DFT results

Q: What does revPBE+D3(BJ) give for 4H-ZnS (-3% biaxial strain in the (0001) plane)?
A: The volume is 18.4 Å³/atom.
Experimentally, unstrained ZnS (4-layer polytype, P63mc) has a volume of 19.81 Å³/atom (diffraction).

Q: What does r2SCAN+D3(BJ) give for In3PAs2 (space group Imm2)?
A: The volume is 27.2 Å³/atom.

Q: What does PET-OMat-S (machine-learned potential) give for orthorhombic Cr3SiO8 (space group Pmmm, no. 47) (+2.4% uniaxial strain along [001])?
A: The volume is 9.7 Å³/atom.

Task: estimate the rigid-ion Morse (force field) result for tetragonal MgO (space group P42/mnm, no. 136) (+2% uniaxial strain along [001]).
Answer: volume 12.6 Å³/atom
When unstrained MgO (Fm-3m) is measured, the volume is 9.35 Å³/atom (300 K, diffraction).

Task: estimate the SevenNet-0 (machine-learned potential) result for Mo2GeSi3 (space group Amm2) (+1.6% uniaxial strain along [100]).
Answer: volume 14.1 Å³/atom

Q: What does SCAN give for tetragonal InGaS2 (space group P4/mmm, no. 123)?
A: The volume is 20.1 Å³/atom.

Q: What does DFT (PBEsol) give for HfWCoSi2 (space group I-4m2)?
A: The volume is 14.8 Å³/atom.

Task: estimate the DFT (PBE) result for B2 TaRu (space group Pm-3m).
Answer: volume 16.0 Å³/atom
Experiment gives it a volume of 16.19 Å³/atom (diffraction).

Task: estimate the DFT (PBE) result for orthorhombic Nd2Co3Ge5 (space group Ibam, no. 72).
Answer: volume 17.1 Å³/atom

Q: What does EAM (force field) give for orthorhombic Fe2CoPt (space group Pmmm, no. 47)?
A: The volume is 11.9 Å³/atom.

Task: estimate the DFT (PBE) result for ZrCr2Pd9 (space group I4/mmm).
Answer: volume 15.5 Å³/atom

Task: estimate the MACE-MPA-0 (machine-learned potential) result for HfTi2TaSi4 (space group Pmmm) (at 12 GPa).
Answer: volume 14.4 Å³/atom

Q: What does PET-OMAD-S (machine-learned potential) give for Li3SbO4 (space group Pmn21)?
A: The volume is 11.4 Å³/atom.
In the lab, Li3SbO4 (P2/c) shows a volume of 9.49 Å³/atom (293 K, diffraction).

Task: estimate the MACE-MPA-0 (machine-learned potential) result for orthorhombic ScPb2NbO6 (space group Amm2, no. 38).
Answer: volume 14.5 Å³/atom

Q: What does DFT (PBEsol) give for orthorhombic Ta3Zn (space group Pmm2, no. 25)?
A: The volume is 17.0 Å³/atom.

Task: estimate the PBE+D3(BJ) result for monoclinic WMo3Te8 (space group Pm, no. 6).
Answer: volume 24.2 Å³/atom